| crystal | symmetry | case | expt. | theory | result |
|---|---|---|---|---|---|
| AgTa2F12 | P-1 | - | volume = 14.84 Å³/atom (diffraction) | LDA | V/N 13.1 Å³/atom |
| ordered YAs0.75Sb0.25 | Cmmm | - | - | HSE06 | V/N 25.8 Å³/atom |
| FeMnB2 | Amm2 | - | FeMnB2 (alloy, Pnma): saturation moment per atom = 0.6816 μB (magnetometry) | LDA | net spin moment 0.80 Bohr magnetons per atom |
| Ga8P7As | P3m1 | - | - | r2SCAN+D4 | V/N 20.3 Å³/atom |
| SnAu2SSe2 | Cmc2_1 | - | - | HSE06 | calculated minimum direct band gap 1.926 eV |
| wurtzite MgSe | P63mc | +2.4% biaxial strain in the (11-20) plane | - | PET-OMat-S (machine-learned potential) | strain-induced change in total energy 6.655 meV atom⁻¹; half-trace of the in-plane stress tensor (compression negative) 1.667 GPa |
| Al6GaAs7 | I-4m2 | - | - | LDA | hole effective mass m_h* harmonically averaged over directions 0.221 m₀ |
| AlYGe | P-62m | - | - | OFR2 | ΔE_f -0.62 eV/atom |
| Al2PBi | I-42d | - | - | DSH | calculated band gap 1.45 eV |
| ordered AlP0.5As0.5 | R3m | +2.25% equibiaxial strain in (0001) | - | SCAN | strain-induced change in total energy 12.27 meV atom⁻¹; half-trace of the in-plane stress tensor (compression negative) 3.933 GPa |
| ordered Ga0.5Al0.5Se0.5S0.5 | P3m1 | -3% equibiaxial strain in (0001) | - | evGW0@r2SCAN | calculated minimum direct band gap 3.639 eV |
| VTiZr2N4 | P3m1 | - | - | PBEsol | lowest ω_opt(Γ) (< 0 if imaginary) 122.7 1/cm; phonon-limited basal-plane resistivity at room temperature 108.2 micro-ohm cm; e-ph resistivity at room temperature (I ∥ c) 27.57 micro-ohm cm; electron-phonon coupling parameter 0.623; electronic mean free path at room temperature 2.743 nm |
| InAl5Sb6 | P3m1 | - | - | TPSSh | calculated minimum direct band gap 1.244 eV |
| Al3W3Nb2TaTi3 | Imm2 | -1% equibiaxial strain in (001) | - | r2SCAN | unit-cell edge length a 4.481 Å; unit-cell parameter b 13.44 Å; unit cell dimension c 6.497 Å; mass per unit volume 9.703 g/cm³; mean nearest-neighbour distance 2.763 Å; shortest Ta–neighbor distance in the first coordination shell 2.764 Å |
| Bi3O4Cl | P4/mmm | in the Bi3O4Br lattice | Bi3O4Cl (C2/c): optical gap = 2.79 eV (at an unstated temperature, on a powder) | BEEF-vdW | calculated band gap 1.18 eV |
| ZnLaAs | Cmcm | - | - | r2SCAN | DOS within ~0.4 eV of E_F 0.359 states/eV per atom |